Calculated properties

Within GAM, orthorhombic AuBr₃Cs₄ (#65) is found to have a ΔH_f of -1.5 eV/atom. Within r2SCAN meta-GGA, hexagonal B₂CaRu₃ (#191) is found to have a ΔH_f of -0.3 eV/atom. Within HSE06+D3(BJ), trigonal SSe₃SnTa (#156) (+4.5% shear strain between [11-20] and [1-100]) is found to have a calculated band gap of 0.0 eV. Within DFT (PBEsol), rhombohedral NaRhSe₂ (#166) is found to have an average electron effective mass of 0.25 m0. trigonal Ga₂ScSrZn₂ (#164) was studied in r2SCAN meta-GGA, where its lowest zone-center optical phonon frequency (negative if imaginary) equals 88.99 1/cm. triclinic AlAsIn₃N₂P (#1) was studied in PET-MAD-S 1.6 (machine-learned potential) (remark: without LO-TO splitting), where its highest phonon wavenumber at q = 0 (without LO–TO splitting) equals 633 1/cm. Within mBEEF, BaS3 (C2/m) is found to have a ΔH_f of -1.0 eV/atom. hexagonal AgAl₃Ir₂Zr₃ (#189) was studied in PET-MAD-S 1.6 (machine-learned potential), where its lowest zone-center optical phonon frequency (negative if imaginary) equals 106.3 1/cm. Within PET-OMAD-S (machine-learned potential), tetragonal perovskite lead titanate (-2% uniaxial strain along [100]) is found to have a cell volume per atom of 13 Å3/atom. Measurements on unstrained PbTiO3 (P4mm) find a volume of 12.63 Å³/atom (diffraction). fluorite-type AuIn₂ (-1.6% uniaxial strain along [111]) was studied in AM05, where its lowest zone-center optical phonon frequency (negative if imaginary) equals 120.9 1/cm. Within DFT-LDA, orthorhombic Mo₅Pt₃ (#65) is found to have a D(E) averaged from about 0.2 eV below to about 0.2 eV above E_F of 0.751 states/eV per atom. tetragonal AlAuRh₂ (#123) was studied in r2SCAN meta-GGA (remark: without LO-TO splitting), where its highest phonon wavenumber at q = 0 (without LO–TO splitting) equals 248 1/cm. monoclinic ClInS₂Sr (#12) was studied in DFT (PBEsol), where its hole conductivity effective mass (directional harmonic mean) equals 0.946 m0. tetragonal C₅Sc₈Si (#82) was studied in HSE06 hybrid DFT, where its mixing energy relative to Sc₄C₃ and Sc₄Si₃ in the I-43d structure equals 121.3 meV/atom. Within HSE06 hybrid DFT, rhombohedral MgSn₂ (#166) (remark: doubtful: it includes the strain energy of another functional's geometry) is found to have a ΔH_f of 0.0 eV/atom. trigonal ClI₂Rb₃ (#164) was studied in MACE-MPA-0 (machine-learned potential), where its cell volume per atom equals 46 Å3/atom.